Calculated properties

compound	symmetry	case	functional	volume per atom [A^3/atom]	experiment
BiSbAs₂	R3m	-0.5% uniaxial strain along [1-100]	r²SCAN+D3(BJ)	28	-
GaRhS	Pmn2₁	-2% uniaxial strain along [010]	r²SCAN	16	-
Cu₃CoTi₄	P4mm	-	HSE06	14	-
NiHf₄	I4/m	at 6 GPa	SevenNet-0 (machine-learned potential)	19	-
Sn₃GaC₃N	Pm	-	r²SCAN	15	-
Zr₄HfS₃Se₇	P3m1	+1% uniaxial strain along [11-20]	r²SCAN+D3(BJ)	25	-
ordered GaAs₀.₆Sb₀.₄	I-4m2	-	LDA	24	-
NbHfZr₂Se₈	C2/m	+1% biaxial strain in the (100) plane	optPBE-vdW	26	-
CdLiPTe₄	I-4	-0.8% uniaxial strain along [110]	r²SCAN	34	-
Zr₃Te₃SSe₂	Cm	-	r²SCAN+rVV10	28	-
rock-salt SrO	Fm-3m	-	r²SCAN	17	volume 17.01 Å³/atom (diffraction)
Mg4Rh3Cu	R-3m	-	optB88-vdW	15	-
Y3Zn2CdIn6	C2/m	-	PBEsol	22	-
Zn₂SiO₄ phase II	-	-	r²SCAN	11	Zn2SiO4 (R-3): volume 12.46 Å³/atom (diffraction)
Mg₂SiGeAs₄	I-4	-	r²SCAN	24	-
La₂ZnN₂	I4/mmm	-	r²SCAN	18	-
Ti2Bi	I4/mmm	+1% biaxial strain in the (100) plane	HISS	20	-
CuTaTi	P4/nmm	at 3 GPa	PBEsol	15	-
WZn₂CaO₆	R3	-	vdW-DF2	13	-
γ-FeSi₂	-	+1% biaxial strain in the (111) plane	PBEsol	13	unstrained FeSi2 (P4/mmm): volume 12.88 Å³/atom (diffraction)
ordered Hf₀.₇₅Zr₀.₂₅	Pm-3m	-	PBEsol	22	-
Cu₃Ir₄	R3	at 10 GPa	optB86b-vdW	13	-
CdCaAsH	P6₃mc	+1% uniaxial strain along [11-20]	MACE-MPA-0 (machine-learned potential)	21	-
ZnAu₂SiTe₄	I-4	-	PBEsol	29	-